| Formula | Space group | Case | Functional | Remark | Volume [Å³ per atom] | expt. |
|---|---|---|---|---|---|---|
| In3AlAs2Sb2 | Cmm2 | -0.5% uniaxial strain along [010] | PBEsol | - | 29.8 | - |
| KNa2P | Fm-3m | - | PBEsol+D3(BJ) | - | 21.4 | - |
| Mg3BN3 | P4/mmm | +1.5% biaxial strain in the (001) plane | PET-OMat-S (machine-learned potential) | - | 11.2 | unstrained Mg3BN3 (P63/mmc): volume 12.46 Å³/atom (diffraction) |
| NiCu3Ag2 | P-3m1 | - | vdW-DF-cx | - | 13.2 | - |
| niobium indium carbide MAX phase | - | - | HSE06 | - | 15.6 | - |
| MgYNi4 | F-43m | - | LDA | - | 13.3 | - |
| RuPb4P4 | P1 | - | PBEsol | - | 24.0 | - |
| YCo3B2 | P6/mmm | at 15 GPa | PBEsol | - | 9.9 | YCo3B2 (P6/mmm) at ambient pressure: volume 11.11 Å³/atom (diffraction) |
| Mg3Pt2Cu | Cmmm | - | mBEEF | - | 15.1 | - |
| Ti3ReNi2 | P4/mmm | -3% uniaxial strain along [100] | MACE-MPA-0 (machine-learned potential) | - | 14.1 | - |
| Hf2Se2TeS | Pm | - | rVV10 | - | 26.9 | - |
| MnHgS2 | P3m1 | - | HISS | - | 24.1 | - |
| luzonite-type InGa3P4 | - | - | PET-OMat-S+D3(BJ) (machine-learned potential) | - | 21.5 | - |
| mercury telluride (HgTe) | F-43m | +1.2% biaxial strain in the (001) plane | SOGGA | - | 34.3 | unstrained HgTe (F-43m): volume 34.01 Å³/atom (diffraction) |
| hafnium disulfide (HfS2) | R-3m | - | PET-OMat-S+D3(BJ) (machine-learned potential) | - | 22.0 | - |
| AgMg3Zn2 | Amm2 | - | PBEsol+D3(BJ) | - | 16.4 | - |
| W2Ge | P-3m1 | - | HISS+SOC | - | 15.8 | - |
| La4AsPI4 | C2/m | - | HSE06+D3(BJ) | - | 33.7 | - |
| Sn2Zn2SSe3 | R3m | - | LDA+U | - | 25.1 | - |
| WPO4 | Amm2 | - | r2SCAN | doubtful: two programs disagree under PBEsol | 15.5 | - |
| dihafnium sulfide (Hf2S) | P63/mmc | - | LAK | - | 19.9 | - |
| Ga3AlN3P | R3m | +2% biaxial strain in the (0001) plane | PBEsol | - | 13.5 | - |
| Rb2SnCl2I4 | C2/m | - | HSE06 | - | 41.0 | - |
| Ba2Pt | R-3m | - | PET-OMAD-S (machine-learned potential) | - | 43.2 | - |
| CsBaBr3 | R-3c | - | HSE06 | - | 47.3 | - |
| hcp MoH | - | - | MACE-MPA-0 (machine-learned potential) | - | 8.7 | - |
| Hf3Zr3Rh4Cu2 | I4/mmm | - | r2SCAN+rVV10 | - | 17.1 | - |
| K4Pd2S3O3 | Cm | - | PBEsol | - | 19.1 | - |
| Co4Pt2Ni2AlSi3 | Fmm2 | - | PET-OMat-S (machine-learned potential) | - | 13.4 | - |
| SnGeSb2Se5 | R3m | - | rVV10 | - | 28.1 | - |
| SrNiSi | P4/nmm | -0.5% biaxial strain in the (001) plane | r2SCAN | - | 23.4 | - |
| PbAgO2 | P4/mmm | - | r2SCAN | - | 15.2 | - |